DFT results

OsRuB4 (Pmm2, #25), +1% isotropic strain within the (001) plane
functional: DFT (PBEsol)
unit cell dimension a: 2.885 Å
unit-cell parameter b: 4.695 Å
c-axis lattice parameter: 4.026 Å
density ρ: 10.19 g cm⁻³
⟨d_NN⟩: 1.949 Å
shortest Ru nearest-neighbour distance: 2.158 Å

TiCl4 (P2/c)
functional: HSE03
calculated E_g (direct): 3.499 eV

YIn2Cu3O6 (C2/m, #12), under uniaxial strain of +2.4% in the [001] direction, other dimensions fixed
functional: PET-OMAD-S (machine-learned potential)
E_strained − E_unstrained: 6.805 meV per atom
σ_uniaxial (tensile > 0): 6.332 GPa

MoTe2, sheet, +1.5% biaxial strain in its plane
functional: PW91
E_strained − E_unstrained: 4.895 meV per atom
average in-plane stress (tensile positive): 1.454 N/m

CdHgSSe (P3m1, #156)
functional: PET-OMAD-S (machine-learned potential)
lowest ω_opt(Γ) (< 0 if imaginary): 19.75 cm-1

PdPt3Ge2Si2 (Pm, #6)
functional: revPBE
volume per atom: 16.5 Å3/atom

SiSn (Pmma)
functional: DFT (PBE)
density ρ: 4.404 g cm⁻³
⟨d_NN⟩: 2.541 Å
unit cell dimension a: 4.211 Å
unit-cell parameter b: 4.296 Å
c-axis lattice parameter: 6.118 Å
Sn-site bond length averaged over the 4 nearest neighbours: 2.709 Å

Li2V3O4F4 (Pm, #6)
functional: PBE+U
ΔE_f: -2.83 eV per atom

Sc2InN3 (I4/mmm), -1% biaxial strain in the (001) plane
functional: revPBE
calculated VBM–CBM gap: 0.59 eV

HfGeO4 (P2/c, #13)
functional: MACE-MPA-0 (machine-learned potential)
lowest ω_opt(Γ) (< 0 if imaginary): 93.72 cm-1

Ba2In2O5 (Pmm2)
functional: DFT-LDA
remark: doubtful: it includes the strain energy of another functional's geometry
ΔE_f: -2.37 eV per atom

TaTe4 (P4/mcc, #124), ε_biax = -3.6% in the (001) plane, all other strains zero
functional: DFT (PBEsol)
remark: without LO-TO splitting
highest optical phonon frequency at Γ: 190 cm-1

NiAs-type CrSb (P63/mmc)
functional: SevenNet-l3i5 (machine-learned potential)
volume per atom: 20.5 Å3/atom
measured: volume 19.88 Å³/atom (diffraction)

Ag6SnSb (Pmm2, #25), +1% isotropic strain within the (001) plane
functional: DFT (PBEsol)
remark: doubtful
E_strained − E_unstrained: 1.408 meV per atom

cubic perovskite CsCaCl3, ε_biax = +3% in the (110) plane, all other strains zero
functional: r2SCAN+rVV10
remark: without LO-TO splitting
highest optical phonon frequency at Γ: 254 cm-1

Al6N5P (P3m1, #156), +2% isotropic strain within the (0001) plane
functional: DFT (PBEsol)
volume per atom: 12.0 Å3/atom

ZnCdSn2O6 (R3, #146)
functional: HSE06@PBE
calculated VBM–CBM gap: 2.64 eV

NaLiI6O16 (P-4), +1.6% biaxial strain in the (100) plane
functional: HSE06@PBE
remark: doubtful: the cells may differ in a second way, such as a distortion that only some of them made, so their differences needn't come from the stated change
calculated E_g (direct): 4.346 eV

CsYMoWO8 (P3m1, #156)
functional: DFT (PBE)
G_H: 12.03 GPa
Hill Young's modulus E_H: 29.83 GPa
C11: 58.04 GPa
C12: 25.53 GPa
C13: 7.65 GPa

Mg2GeSiO6 (R3, #146), +1% isotropic strain within the (0001) plane
functional: MACE-MPA-0 (machine-learned potential)
volume per atom: 9.7 Å3/atom

Li2RhGa (F-43m, #216), same cell size and shape as Li2AuGa
functional: DFT (PBEsol)
average DOS within approximately ±0.2 eV of the Fermi level: 0.365 states/eV per atom
mean Fermi velocity ⟨v_F⟩: 7.188 10⁵ m/s

Ba2PbSnO6 (P4/mmm, #123), uniaxial strain ε = -1.5% along [100]
functional: DFT (PBEsol)
volume per atom: 14.8 Å3/atom

Cd3ZnS4 (P-43m, #215), +4.5% shear deformation between [001] and [110]
functional: DFT (PBEsol)
remark: doubtful
⟨ε_∞⟩: 6.392

NbSeS (P-3m1, #164)
functional: DFT-LDA
average DOS within approximately ±0.4 eV of the Fermi level: 0.728 states/eV per atom

In3GaN4 (Pm, #6), -1% isotropic strain within the (001) plane
functional: r2SCAN meta-GGA
E_strained − E_unstrained: 2.444 meV per atom
mean in-plane stress σ_∥ (positive = tensile): -2.544 GPa

MgHgS2 (R3m, #160), uniaxial strain ε = -0.8% along [11-20]
functional: DFT-LDA
calculated VBM–CBM gap: 0.66 eV

CoAl (P2/m, #10)
functional: DFT (PBE)
magnetization M: 0.18 μB/atom

face-centered cubic Ir
functional: r2SCAN+rVV10
volume per atom: 14.2 Å3/atom
measured: volume 14.15 Å³/atom (diffraction)

C (Fd-3m, #227)
functional: r2SCAN meta-GGA
volume per atom: 5.6 Å3/atom
measured: volume 5.67 Å³/atom (323 K, diffraction)

CdHgS2 (P-4m2, #115)
functional: DFT (PBE)
ΔE_f: -0.38 eV per atom

BiSc2InN4 (P4/mmm, #123), same cell size and shape as YSc2InN4
functional: DFT (PBEsol)
compression modulus: 208 GPa

WMoS4 (Pm)
functional: DFT-LDA
hole conductivity effective mass (directional harmonic mean): 0.678 mₑ